{"compound": "Re2Sn2Se5Te3", "space_group": "P3m1", "system": "at a pressure of 2 GPa", "method": "r2SCAN+rVV10", "remark": "doubtful: the average over energy may be far from the value at the Fermi level itself, and can even change the other way", "density of states within about 0.4 eV of the Fermi level [states/eV per atom]": 0.526}
{"compound": "SnRb2H5F", "space_group": "I4mm", "method": "LDA", "formation energy [eV/atom]": -0.62}
{"compound": "SnWS4", "space_group": "P-4m2", "method": "PET-OMat-S (machine-learned potential)", "lowest optical phonon at the zone centre (negative if imaginary) [cm⁻¹]": 51.55}
{"compound": "cadmium indium vanadium arsenide (Cd2InVAs4)", "space_group": "I-4", "system": "-0.75% biaxial strain parallel to (001)", "method": "HSE03", "calculated smallest direct gap [eV]": 0.825, "energy relative to the unstrained cell [meV/atom]": 0.569, "mean in-plane stress, positive in tension [GPa]": -0.459}
{"compound": "Sn4SeS5Te2", "space_group": "P1", "method": "r2SCAN+D3(BJ)", "formation energy [eV/atom]": -0.41}
{"compound": "LuPdSn2", "space_group": "P4/nmm", "method": "PBEsol", "volume [Å³/atom]": 21.5}
{"compound": "scandium osmium germanide (ScOs2Ge2)", "space_group": "I4/mmm", "method": "HSE06", "volume [Å³/atom]": 16.9}
{"compound": "dibarium trisilicate", "space_group": "P21", "system": "biaxially strained by +1.5% in the (001) plane, cell otherwise fixed", "method": "r²SCAN", "energy relative to the unstrained cell [meV/atom]": 2.916, "mean in-plane stress, positive in tension [GPa]": 1.921}
{"compound": "intermetallic MnPtPd2", "space_group": "P4/mmm", "method": "PET-OMat-S (machine-learned potential)", "formation energy [eV/atom]": -0.30}
{"compound": "LaAgS", "space_group": "P4/nmm", "method": "mBEEF", "volume [Å³/atom]": 29.2}
{"compound": "UIr2", "space_group": "Fd-3m", "method": "HSE03", "magnetic moment [μB/atom]": 0.60}
{"compound": "manganese silicon nitride", "space_group": "P63/mmc", "method": "MS2", "remark": "not the ground state", "density of states within about 0.2 eV of the Fermi level [states/eV per atom]": 0.093, "spin polarisation near the Fermi level [%]": 81.08, "largest spin moment on one atom [μB]": 2.693}
{"compound": "fluorite-type neptunium dihydride", "system": "+2.4% biaxial strain parallel to (001)", "method": "PBEsol", "remark": "not the ground state", "magnetic moment [μB/atom]": 1.29}
{"compound": "Mo10B4AsP", "space_group": "I422", "system": "uniaxially strained by -2% along [100]", "method": "r²SCAN", "density of states within about 0.4 eV of the Fermi level [states/eV per atom]": 0.618, "energy relative to the unstrained cell [meV/atom]": 5.298, "uniaxial stress, positive in tension [GPa]": -6.866}
{"compound": "intermetallic WRu4", "space_group": "I4/m", "method": "PBEsol+DMFT", "largest lasting moment of a d shell in the paramagnet [μB]": 0.117, "largest instantaneous moment of a d shell [μB]": 1.566, "mass enhancement of the quasiparticles": 1.172}
{"compound": "intermetallic Mg2CdY3Cu3", "space_group": "Amm2", "system": "-1.5% biaxial strain parallel to (001)", "method": "r2SCAN+D3(BJ)-ATM", "volume [Å³/atom]": 20.4}
{"compound": "intermetallic LaPdAl", "space_group": "P-6m2", "method": "PBEsol", "lowest optical phonon at the zone centre (negative if imaginary) [cm⁻¹]": 97.11}
{"compound": "CrRh", "space_group": "Pm-3m", "method": "WC", "remark": "doubtful: it includes the strain energy of another functional's geometry", "energy relative to the Pmma structure [meV/atom]": 245.8}
{"compound": "gold vanadium telluride (AuVTe2)", "space_group": "R-3m", "system": "at a pressure of 15 GPa", "method": "PBEsol", "remark": "doubtful", "mean Fermi velocity [10⁵ m/s]": 2.873}
{"compound": "O3-NaScO2", "space_group": "R-3m", "method": "r²SCAN", "onset of strong absorption (10 per μm) [eV]": 5.241, "reflectance at 589 nm [%]": 10.44, "refractive index at 589 nm": 1.955, "extinction coefficient at 589 nm": 0.000, "refractive index at 193 nm": 2.091, "extinction coefficient at 193 nm": 0.608}
{"compound": "YPtSn", "space_group": "F-43m", "method": "PBEsol", "density [g/cm³]": 9.448, "mean distance to the nearest neighbour [Å]": 2.843, "lattice constant a [Å]": 6.566, "mean distance from the Y site to its 4 nearest neighbours [Å]": 2.843}
{"compound": "KAc2OsSe6", "space_group": "Fm-3m", "method": "LDA", "remark": "doubtful; without LO-TO splitting", "highest zone-center phonon [cm-1]": 332}
{"compound": "Rh8FeCo", "space_group": "Cmmm", "method": "r²SCAN", "formation energy [eV/atom]": -0.02}
{"compound": "intermetallic Ru5Co2Ni5", "space_group": "C2/m", "system": "constrained to the Fe5Co2Ni5 lattice", "method": "PBEsol", "density of states within about 0.4 eV of the Fermi level [states/eV per atom]": 1.220, "spin polarisation near the Fermi level [%]": 0.10, "largest spin moment on one atom [μB]": 0.538}
{"compound": "ZnCd2S2Se", "space_group": "P3m1", "system": "at a pressure of 4.5 GPa", "method": "GW (G₀W₀@LDA)", "calculated smallest direct gap [eV]": 1.212}
{"compound": "delafossite cuprous ferrite", "space_group": "R-3m", "method": "r2SCAN+SOC", "magnetic moment [μB/atom]": 1.25, "expt.": "saturation moment per atom 1.25 μB (delafossite, rhombohedral, powder, in a saturating field, 8 K, pulsed-field magnetization)"}
{"compound": "cesium magnesium lead arsenide (CsMg2Pb2As3)", "space_group": "Pmmm", "method": "r²SCAN", "density [g/cm³]": 5.383, "mean distance to the nearest neighbour [Å]": 2.930, "lattice constant a [Å]": 4.499, "lattice constant b [Å]": 5.084, "lattice constant c [Å]": 11.07, "mean distance from the Pb site to its 4 nearest neighbours [Å]": 2.910}
{"compound": "C4Te6", "space_group": "P21/c", "method": "rVV10", "lattice constant a [Å]": 6.552, "lattice constant b [Å]": 7.582, "lattice constant c [Å]": 11.43, "density [g/cm³]": 4.938, "mean distance to the nearest neighbour [Å]": 1.936, "β of the conventional cell [°]": 105.4}
{"compound": "Cu2GeSe3", "space_group": "Fdd2", "system": "at 6 GPa", "method": "optB88-vdW", "calculated band gap [eV]": 0.00, "expt.": "Cu2GeSe3 (monoclinic) at ambient pressure: band gap 0.78 eV"}
{"compound": "intermetallic HfNb3Mo3Al", "space_group": "R3", "method": "PBEsol", "remark": "doubtful: the average over energy may be far from the value at the Fermi level itself, and can even change the other way", "density of states within about 0.2 eV of the Fermi level [states/eV per atom]": 0.666}
{"compound": "intermetallic ZrTiV3Pt", "space_group": "R3m", "method": "PET-OMat-S (machine-learned potential)", "bulk modulus [GPa]": 165}
{"compound": "Na2MgGeS4", "space_group": "I-42m", "method": "PBEsol", "lowest optical phonon at the zone centre (negative if imaginary) [cm⁻¹]": 81.27, "mean electronic relative permittivity": 5.122, "long-wavelength refractive index (mean over directions)": 2.263, "birefringence (extraordinary less ordinary index)": 0.133}